Crystal & Space group & System & Method & Remark & Result & observed \\
\hline
AlTi(BO3)2 & R-3, no. 148 & temperature: 300 & Boltzmann equation in PET-OMat, on a structure that the potential relaxed and DFT didn't & without scattering by spins & lattice thermal conductivity along b at 300 K by the Boltzmann equation in a learned potential 20.47 W/(m K); lattice thermal conductivity along c at 300 K by the Boltzmann equation in a learned potential 19.44 W/(m K) & - \\
Zr3Al3N & Fd-3m, no. 227 & - & r2SCAN & - & phonon-limited resistivity at 300 K along the best direction in r2SCAN, with any correction for spin-orbit coupling 74.17 μΩ cm & - \\
Li2MgCd4SiTe8 & I-4m2, no. 119 & (213) slab & r2SCAN+rVV10 & may be polar & surface energy 0.45 J/m² & - \\
BaPb3Fe2Nb2O12 & Aem2, no. 39 & - & r2SCAN+U & - & bulk modulus 124 GPa & - \\
GaSb & Pbcm, no. 57 & - & r2SCAN+rVV10 & - & magnetic moment 0.00 μB per atom & - \\
Sc2HfB6 & P6/mmm, no. 191 & - & phonons alone in r2SCAN, at 300 K & - & mean free path of electrons at 300 K in r2SCAN 14.9 nm & - \\
SrMg30NiO32 & P4/mmm, no. 123 & - & r2SCAN+U & the magnetic order is undecided & magnetic moment 0.03 μB per atom & - \\
SrGeSi4 & P-3m1, no. 164 & - & r2SCAN & - & magnetic moment 0.00 μB per atom & - \\
Be2Si2C3 & R3m, no. 160 & - & HSE06 & - & magnetic moment 0.00 μB per atom & - \\
MnTiO4 & Cmmm, no. 65 & - & r2SCAN+U & - & lowest optical vibration at Γ 144 cm⁻¹ & - \\
Ba(BrO3)2 & C2/c, no. 15 & - & r2SCAN & - & volume 18.2 Å³ per atom & volume 17.99 Å³/atom (diffraction) \\
KW3Te3 & P63/m & - & r2SCAN+rVV10 & - & magnetic moment 0.00 μB per atom & - \\
MgV2S4 & Pnnm & - & r2SCAN & - & theoretical band gap 0.57 eV & - \\
ZrNb2C3 & Immm, no. 71 & - & linear response in r2SCAN & - & electron-phonon coupling λ 0.75 & - \\
KMgAlAs2 & Cccm & - & r2SCAN & - & lattice thermal conductivity in its best direction at 300 K by the Boltzmann equation in r2SCAN 3.88 W/(m K) & - \\
TiPdPb & Pnma, no. 62 & - & PBEsol & - & formation energy -0.30 eV per atom & - \\
La2Pt2O7 & Fd-3m, no. 227 & - & r2SCAN & - & density 8.77 g/cm³; energy above competing phases 1 meV/atom & - \\
CuZnAuSiTe4 & I-4 & (101) surface & r2SCAN & - & surface energy 0.26 J/m² & - \\
ScHfZnGa3Al10 & P4mm, no. 99 & - & PBEsol & - & bulk modulus 90 GPa & - \\
MgAlSiP3 & Cc, no. 9 & - & r2SCAN & - & density 2.29 g/cm³; energy above competing phases 22 meV/atom; cohesive energy 3.93 eV/atom & - \\
Sc6ZrN7 & I4/mmm & - & r2SCAN & - & bulk modulus 221 GPa & - \\
ZnBe2Se3 & P3m1, no. 156 & - & r2SCAN+rVV10 & - & bulk modulus 76 GPa & - \\
CdInGeAsSeCl2 & P-3m1, no. 164 & - & r2SCAN & - & formation energy -0.78 eV per atom & - \\
TaMn & Pm-3m, no. 221 & - & r2SCAN & - & volume 14.1 Å³ per atom & - \\
ordered Ga0.25Al0.75N & P-43m, no. 215 & temperature: 300 & r2SCAN & - & lattice thermal conductivity in its best direction at 300 K by the Boltzmann equation in r2SCAN 123.15 W/(m K); mean lattice thermal conductivity with one isotope of each element at 300 K by the Boltzmann equation in r2SCAN 128.97 W/(m K); share of the heat-carrying phonons' scattering that is by four-phonon collisions at 300 K by the Boltzmann equation in r2SCAN 2.0 %; free path beyond which half of the heat is carried at 300 K by the Boltzmann equation in r2SCAN 244.3 nm; lattice thermal conductivity along a at 300 K by the Boltzmann equation in r2SCAN 123.15 W/(m K); lattice thermal conductivity along b at 300 K by the Boltzmann equation in r2SCAN 123.15 W/(m K) & - \\
Be2Si4C5 & R3m, no. 160 & - & r2SCAN & - & formation energy -0.11 eV per atom & - \\
Cu3In & Pm-3m, no. 221 & - & G0W0 from r2SCAN & - & lifetime of electrons at 2 eV by G0W0 16.5 fs; inelastic mean free path of electrons at 2 eV by G0W0 17.7 nm; inelastic mean free path of electrons at 5 eV by G0W0 4.8 nm; lifetime of holes at 2 eV by G0W0 26.6 fs; inelastic mean free path of holes at 2 eV by G0W0 8.5 nm & - \\
La13Bi11O24Se12 & Amm2, no. 38 & - & r2SCAN with the gap of HSE06, with independent particles & - & film's extinction coefficient k at 633 nm 0.00; film's refractive index n at 633 nm 2.74 & - \\
Na4Ag2O & P4/nmm, no. 129 & (113) slab & r2SCAN & - & surface energy 0.32 J/m² & - \\
SiF & P-3m1, no. 164 & - & HSE06 & - & theoretical least direct gap 1.30 eV & - \\
V5MoGe2 & P-4m2, no. 115 & spin-orbit: if heavy & r2SCAN with the coupling to phonons & - & Sommerfeld coefficient γ in r2SCAN, with any correction for spin-orbit coupling 48.47 mJ/(mol K²) & - \\
Zr3Os2AuSb3 & Imm2, no. 44 & - & PBEsol & - & volume 21.3 Å³ per atom & - \\